DFT results

formula  space group  case  functional  remark  result  experiment
CuCd<sub>2</sub>GaTe<sub>4</sub>  I-42m, no. 121  -  LAK  doubtful: it includes the strain energy of another functional's geometry  heat of formation -0.5 eV/atom  -
GeCl<sub>3</sub>  R-3, no. 148  -  r2SCAN+D3(BJ)  -  calculated E<sub>g</sub> 4.0 eV  -
TaPdTe4  Cm  -  rev-vdW-DF2  -  volume per atom 26 Å³ per atom  -
ScPb<sub>2</sub>TaO<sub>6</sub>  P4/mmm, no. 123  -  GGA-PBEsol  -  heat of formation -2.4 eV/atom  -
CuAu-type NiPt  -  under +4.5% shear between [001] and [100]  LDA (VWN)  -  calculated E<sub>g</sub> 0.0 eV  unstrained Pt0.5Ni0.5 (alloy, disordered fcc, Fm-3m): band gap 0 eV (a metal, no gap)
InGaO3  P61  -2% uniaxial strain along [0001]  HSE  -  unit-cell edge length a 6.087 Å; c 14.91 Å; crystal density 4.843 g/cm³; mean nearest-neighbor separation 1.880 Å; distance from oxygen to the closest atom in its first coordination shell 1.818 Å; first-shell O bond distance (max.) 1.889 Å  -
cubic potassium hexachlorostannate  Fm-3m, no. 225  -1.5% uniaxial deformation along [110]  GGA-PBEsol  -  calculated E<sub>g</sub> 2.3 eV  -
C<sub>6</sub>H<sub>12</sub>O<sub>2</sub>  P-1, no. 2  -  rVV10  -  volume per atom 8 Å³ per atom  volume 8.85 Å³/atom (150 K, diffraction)
ordered NiSe<sub>1.5</sub>S<sub>0.5</sub>  C2/m, no. 12  ordered C2/m structure with 42% unlike-atom pairs  LDA  doubtful: it includes the strain energy of another functional's geometry  heat of formation -0.3 eV/atom  -
SnPt2STe4Se  Cm  -  SG4  -  calculated E<sub>g</sub> 0.0 eV  -
nickel digermanide  Cmce, no. 64  +2% (010) biaxial strain, out-of-plane dimension fixed  r²SCAN  doubtful  E<sub>strain</sub> 9.804 meV per atom  -
Ba2HfBiO6  C2/m  -  r²SCAN  doubtful: it includes the strain energy of another functional's geometry  heat of formation -2.8 eV/atom  -
K2TlBr3  Immm  -  vdW-DF2  -  G<sub>VRH</sub> 7.97 GPa; isotropic Young's modulus in the Voigt–Reuss–Hill (VRH) scheme 20.83 GPa; isotropic Poisson ratio (VRH) 0.307; v<sub>L</sub> (polycrystal) 2.772 km s⁻¹; polycrystalline transverse sound velocity 1.461 km s⁻¹  -
alpha-carbon monoxide  P2<sub>1</sub>3, no. 198  -  PBEsol+D3  -  elastic constant C<sub>11</sub> -4.03 GPa; elastic constant C<sub>12</sub> 7.05 GPa; elastic constant C<sub>44</sub> 1.70 GPa  C11 2.41 GPa (α, 61 K, ultrasonic), C12 1.44 GPa (α, 61 K, ultrasonic)
W3Mo4  Fmm2  -  r²SCAN  -  volume per atom 16 Å³ per atom  -
TaWCo3  Cc  -  r²SCAN  -  volume per atom 13 Å³ per atom  -